- Sn2Zn2SbP3 (C2), interstitial C (C_i): r2SCAN+rVV10, against HSE06's band edges donor ionization energy 0.57 eV, acceptor transition level relative to the valence band maximum 0.68 eV, energy separation between the deepest defect level and the nearest band edge 0.48 eV
- V2MgCu2O8 (P-1): r2SCAN+U mean atomic volume 12 Å³/atom [measured: V2MgCu2O8 (P21/c): volume 11.92 Å³/atom (diffraction)]
- ZnAg2GeTe4 (I-4): HSE06+D3 calculated min. direct gap 1.05 eV, calculated band-gap energy (incl. SOC) 0.83 eV, ρ_calc 6.17 g cm⁻³, decomposition energy (negative if stable) 20 meV per atom
- Ti2ZrO6 (P1): r2SCAN+U shear elastic modulus 71 GPa, tensile modulus 188 GPa
- Ge2Se3 (0001) surface (R-3m): r2SCAN+rVV10 electron work function 5.1 eV
- AlLi5Si2O8 (C2): G0W0 from r2SCAN minimum vertical band gap from one-shot GW with spin-orbit coupling 8.41 eV, calculated direct QP gap minus fundamental QP gap (G_0W_0, SOC included) 0.05 eV
- BaSc2Se4O12 (010) surface (P-1): DFT (r2SCAN) surface energy σ 0.4 J m⁻²
- Mo3RuSc17O36 (P1): DFT (r2SCAN) (remark: the magnetic order is undecided) net spin moment 0.1 μB/atom